Sc3PbC (Pm-3m) / WC / cell volume per atom 18.4 Å³/atom
Hf1 O6 Sn1 Sr2 (C2/m, No. 12), 4 GPa / PBE / cell volume per atom 13.5 Å³/atom
Ge1 N2 Zn1 (P-6m2, No. 187) / PBE+D3(BJ) / cell volume per atom 12.9 Å³/atom; vs experimental value: Ge1 N2 Zn1 (Pna21): volume 11.40 Å³/atom (diffraction)
O6 Si2 Ti1 (C222, No. 21) / PET-OMAD-S+D3(BJ) (machine-learned potential) / cell volume per atom 15.5 Å³/atom
PdNiSi (P-62m), +1% biaxial strain in the (11-20) plane / PET-OMat-S (machine-learned potential) / cell volume per atom 12.8 Å³/atom
Sr2AgO4 (I4/mmm) / PET-OMat-S (machine-learned potential) / cell volume per atom 14.9 Å³/atom
1T-SnSe2 (P-3m1, No. 164), (0001)-plane biaxial strain: -1.5% / rev-vdW-DF2 / cell volume per atom 26.6 Å³/atom; vs experimental value: unstrained SnSe2 (P-3m1): volume 25.64 Å³/atom (diffraction)
ordered Zr0.25Ti0.75O2 (Pm, No. 6) / rigid-ion Morse (force field) / cell volume per atom 17.9 Å³/atom
NiAs-type FeTe / PBE / cell volume per atom 18.6 Å³/atom; vs experimental value: volume 17.67 Å³/atom (diffraction)
ordered CoNiSi0.5Ge1.5 (Pm, No. 6) / PBEsol / cell volume per atom 12.6 Å³/atom
Nb1 W3 (Cmmm, No. 65) / PBEsol / cell volume per atom 16.1 Å³/atom
Hf1 O4 Si1 (P2, No. 3) / PBEsol / cell volume per atom 16.5 Å³/atom; vs experimental value: Hf1 O4 Si1 (I41/amd): volume 10.73 Å³/atom (diffraction)
Co1 Ni1 Ru1 Si6 (Imm2, No. 44) / PBEsol / cell volume per atom 13.4 Å³/atom
Mn2P (P-62m) / PW91 / cell volume per atom 11.8 Å³/atom; vs experimental value: volume 12.26 Å³/atom (diffraction)
O2 Rb1 Tl1 (R-3m, No. 166) / PET-MAD-S 1.6 (machine-learned potential) / cell volume per atom 16.8 Å³/atom
Mo3 N4 V1 (P-3m1, No. 164), (0001)-plane biaxial strain: -1% / PBEsol / cell volume per atom 9.4 Å³/atom
C2 Fe4 Ru1 Ti3 (P4/mbm, No. 127) / PBE / cell volume per atom 11.1 Å³/atom
ordered In1.5Al0.5O3 (R3, No. 146), (0001)-plane biaxial strain: +1.6% / PBEsol / cell volume per atom 11.8 Å³/atom
ordered Si0.5Ge0.5 (Cm, No. 8) / PBEsol / cell volume per atom 21.4 Å³/atom
Au1 Hf2 In1 O6 (P4/mmm, No. 123) / PBE / cell volume per atom 13.5 Å³/atom
NaZnF3 (Pnma), +3% biaxial strain in the (001) plane / r2SCAN / cell volume per atom 11.9 Å³/atom; vs experimental value: unstrained NaZnF3 (Pnma): volume 11.72 Å³/atom (293 K, diffraction)
Mo2 Ta1 W1 (P2/m, No. 10), (001)-plane biaxial strain: -2% / r2SCAN / cell volume per atom 15.9 Å³/atom
Rb2CrTlF6 (Fm-3m) / MACE-MPA-0 (machine-learned potential) / cell volume per atom 19.9 Å³/atom
delafossite AgInO2 (R-3m, No. 166), (0001)-plane biaxial strain: +0.5% / PET-MAD-S 1.6 (machine-learned potential) / cell volume per atom 14.8 Å³/atom; vs experimental value: unstrained AgInO2 (R-3m): volume 14.63 Å³/atom (diffraction)